First-principles data

1. nickel disulphide, slab cut parallel to the (100) plane, approximately 9 Å thick: SOGGA E_vac − E_F 5.10 eV
2. Sr2Pt3AgAl4 (P-4m2), La substituting for Sr, 1 in 8: HSE06 hybrid DFT energy of substitution -0.81 eV
3. In1 Sb1 Te2(10-10) slab (R-3m), film 6.4 angstroms in thickness: DFT (PBEsol) mean distance to the closest neighbouring atom 2.928 Å, separation of the film's two opposite outermost atomic planes 7.132 Å, minimum atomic pair distance r_min 2.714 Å
4. scheelite-type scandium orthovanadate(001) slab (I41/a), film 13.2 angstroms in thickness: r2SCAN+D3(BJ)-ATM VBM depth below vacuum 8.11 eV
5. Ba1 I4 O12 Pd1 (P1), fluorine replacing oxygen (site 4 of 12), 4.17% F-doped: r2SCAN meta-GGA (remark: doubtful) computed widest band gap in the vicinity of the Fermi level 1.030 eV [measured: undoped Ba1 I4 O12 Pd1 (P1): band gap 1.97 eV (UV-vis diffuse reflectance)]
6. Hf3TiIn (Cmcm), (010) surface, 11.3 Å film: MACE-MPA-0 (machine-learned potential) specific surface energy 1.15 J/m2
7. Pd12 Sc3 Zr1 (P4/mmm): BEEF-vdW D(E) averaged from about 0.4 eV below to about 0.4 eV above E_F 0.543 states/eV per atom
8. Ag1 Au5 Zn4(110) slab (P4/mmm), film 8.6 angstroms in thickness: HSE06 hybrid DFT D(E) averaged from about 0.2 eV below to about 0.2 eV above E_F 0.218 states/eV per atom
9. Fe8 Si1(100) slab (I4/mmm), film 10.9 angstroms in thickness: DFT (PBEsol) (remark: doubtful) D(E) averaged from about 0.2 eV below to about 0.2 eV above E_F 1.328 states/eV per atom, spin polarization near E_F -0.96 %, largest single-site spin moment (m_max) 2.684 μB
10. F6 Os1 Rb2 (P-3m1), neutral rubidium vacancy, calculated in a cell of 27 atoms: MS-B86bl (remark: doubtful: the cell's symmetry or starting geometry may have kept it from a lower structure) largest single-site spin moment (m_max) 1.832 μB
11. Al2 Cr1 Ga1 (I4/mmm), titanium replacing chromium, substituted fraction x = 1/8: r2SCAN meta-GGA (remark: doubtful) net spin magnetisation per cell 2.092 μB
12. Cr1 Mo2 N4 V1 (P-6m2): r2SCAN+rVV10 average volume per atom 9.0 A^3/atom